When cubic SiP2O7 [Pa-3] is calculated with optB88-vdW (remark: without LO-TO splitting), the maximum zone-center phonon frequency (no LO-TO splitting) is 1310 1/cm. Experimentally, it has a highest zone-centre phonon of 1234 cm⁻¹ (cubic, polycrystal, Ag mode, Raman spectroscopy). When Ru2USi2 [I4/mmm] is calculated with BEEF-vdW (remark: without LO-TO splitting), the maximum zone-center phonon frequency (no LO-TO splitting) is 423 1/cm. Experiment gives it a highest zone-centre phonon of 434 cm⁻¹ (body-centred tetragonal, single crystal, 300 K, Raman scattering).